PBE+D3(BJ) run on zirconium(IV) telluride (space group Pa-3, #205) finished: density = 6.519 g/cm3, nearest-neighbor distance averaged over all atoms = 2.903 Å, a-axis length = 7.067 Å, shortest Zr–X distance (X any atom) = 2.903 Å [experiment: ZrTe2 (P-3m1): density = 6.38 g/cm³]
DFT (PBEsol) run on Al2MoN4W (space group P3m1, #156), uniaxially strained by +0.75% along [0001] finished: calculated band gap = 0.00 eV
DFT (PBE) run on BiBr6Cs2Tl (space group P4/mmm, #123), P4/mmm chemical order, 33% hetero-pairs finished: density = 4.407 g/cm3, nearest-neighbor distance averaged over all atoms = 3.129 Å
DFT (r2SCAN) run on HfZr4O10 (space group R-3m), at 10 GPa finished: calculated Eg (direct) = 4.376 eV
DFT (r2SCAN) run on O5SbTa (space group Cmmm, #65) finished: formation enthalpy = -2.02 eV/atom
DFT (r2SCAN) run on AlLa2O6Sc (space group I4/m, #87), (001) in-plane biaxial strain of +1% finished: electron band mass = 0.70 mₑ
MS2 run on HfS2Se2Sn, atomically thin sheet, uniaxially strained in-plane by -2%, normal to a shortest lattice vector (remark: doubtful) finished: EA = 6.09 eV
DFT (PBE) run on TaWC2 (space group P3m1), -3.6% uniaxial strain along [1-100] finished: mean density of states in a window of roughly ±0.2 eV centred on EF = 0.625 states/eV per atom, Fermi-surface average of vF = 3.194 10⁵ m/s, uniaxial stress (tension positive) = -2.901 GPa
rev-vdW-DF2 run on HfO3Sn (space group R-3, #148) finished: a-axis length = 5.413 Å, c lattice constant = 20.39 Å, density = 6.649 g/cm3, nearest-neighbor distance averaged over all atoms = 2.102 Å, shortest O–X distance (X in the first shell) = 2.082 Å, longest O–neighbour distance in the first coordination sphere = 2.182 Å
PBE+U run on F4Li2Mn (space group Cmmm, #65) finished: maximum site-projected spin moment = 4.567 μ_B, hole conductivity effective mass (directional harmonic mean) = 4.059 mₑ
DFT (PBEsol) run on Au2Li (space group P-3m1, #164), +3.6% equibiaxial strain in (0001), other strain components zero (remark: without LO-TO splitting) finished: ω_max(Γ) = 362 cm^-1
DFT (PBEsol) run on ZrIr2 (space group Fd-3m) finished: average volume per atom = 16.5 Å^3/atom [experiment: volume = 16.61 Å³/atom (diffraction)]
DFT (PBEsol) run on GaN2Sc (space group R-3m, #166) finished: calculated Eg (direct) = 2.826 eV
PBE+D3 run on Ga2In2Se3Te (space group P3m1, #156) (remark: doubtful: it includes the strain energy of another functional's geometry) finished: formation enthalpy = -0.48 eV/atom
DFT (r2SCAN) run on Fe2NiPt (space group P4/mmm, #123) finished: magnetic moment = 1.80 Bohr magnetons per atom
rev-vdW-DF2 run on In2PSbSr (space group P63mc, #186), under uniaxial strain of +1.5% in the [0001] direction, other dimensions fixed (remark: doubtful: the gap is so narrow that the bands may be crossed or inverted) finished: calculated band gap = 0.11 eV